Calculated properties

SevenNet-0 (machine-learned potential) gives tin(IV) oxide [Fd-3m] (-1.2% uniaxial strain along [110]) a volume of 15.4 Å³/atom. When unstrained SnO2 (P42/mnm) is measured, the volume is 11.92 Å³/atom (diffraction).
DFT-HSE06 gives HfTa2Fe3 [P4/mmm] (remark: doubtful) a volume of 15.8 Å³/atom.
MEAM (force field) predicts that VPd3 [P63/mmc] (+0.75% biaxial strain in the (0001) plane) has a volume of 14.6 Å³/atom. Experiment gives unstrained VPd3 (I4/mmm) a volume of 14.34 Å³/atom (diffraction).
rev-vdW-DF2 gives PdSeBr [C2/m] a volume of 24.1 Å³/atom.